Calculated properties

## Mo2Se3Te (Pmn21)
r2SCAN+rVV10 results
theoretical widest gap near the Fermi level: 0.801 eV
theoretical gap between filled and empty levels: 0.801 eV
expt.: Mo2Se3Te (alloy, P63/mmc): optical gap 1.42 eV (1 layer, photoluminescence peak)

## MoSSe (#187), neutral antisite S on the Se sublattice, 24-atom cell
HSE06 hybrid DFT results
theoretical widest gap near the Fermi level: 1.182 eV
theoretical gap between filled and empty levels: 1.182 eV
expt.: MoSSe (P3m1): optical gap 1.68 eV (film, 1 layer, photoluminescence)

## ordered Ga0.5Al0.5N (#156), O-for-N substitution (next to 1 Al and 3 Ga), under +0.5% of biaxial strain in the (0001) plane, 25% O
r2SCAN meta-GGA results
theoretical widest gap near the Fermi level: 1.154 eV
theoretical gap between filled and empty levels: 0.000 eV

## RbMnSb (#129), under -1.5% of biaxial strain in the (001) plane (on the ordered crystal's own axes)
BLYP results
theoretical widest gap near the Fermi level: 0.597 eV
theoretical gap between filled and empty levels: 0.597 eV

## InGa3O6 (Cm), P substituting for O (site 6 of 6), 1 in 18
DFT (PBE) results
theoretical widest gap near the Fermi level: 0.668 eV
theoretical gap between filled and empty levels: 0.668 eV
expt.: In0.5Ga1.5O3 (alloy, monoclinic beta-Ga2O3 type (dominant), C2/m): band gap 4.55 eV (film)

## ordered PbSe0.5Te0.5 (#166), Tl-for-Pb substitution, 1 in 14
DFT (PBEsol) results
theoretical widest gap near the Fermi level: 0.332 eV
theoretical gap between filled and empty levels: 0.000 eV
expt.: undoped PbSe0.5Te0.5 (alloy, Fm-3m): band gap 0.3 eV (300 K, optical gap)

## monoclinic GaAlO3, Si-for-Ga substitution, 25% Si
DFT-LDA results
theoretical widest gap near the Fermi level: 3.090 eV
theoretical gap between filled and empty levels: 0.000 eV
expt.: GaAlO3 (alloy, R-3c): band gap 6.45 eV (film, XPS energy-loss onset)

## TiSnGe2O8 (#65), neutral O vacancy (next to 2 Ge and 1 Ti), 24-atom cell
PBE0 results
theoretical widest gap near the Fermi level: 1.736 eV
theoretical gap between filled and empty levels: 1.736 eV

## SnPtS4 (#10), As-for-S substitution (next to 1 Pt and 2 Sn), under -2.25% of biaxial strain in the (001) plane ({10-10} on the underlying hexagonal axes), 12.5% As
PBE+D3(BJ) results
theoretical widest gap near the Fermi level: 0.232 eV
theoretical gap between filled and empty levels: 0.000 eV

## SnSi5C6 (Pm)
DFT (PBEsol) results
theoretical widest gap near the Fermi level: 0.810 eV
theoretical gap between filled and empty levels: 0.810 eV

## TiSi3O8 (#71), F-for-O substitution (site 2 of 3), 1 in 24
PBEsol+U results
theoretical widest gap near the Fermi level: 1.819 eV
theoretical gap between filled and empty levels: 0.200 eV

## trigonal Se
DFT-LDA results
theoretical widest gap near the Fermi level: 0.295 eV
theoretical gap between filled and empty levels: 0.295 eV
expt.: band gap 1.8 eV (298 K)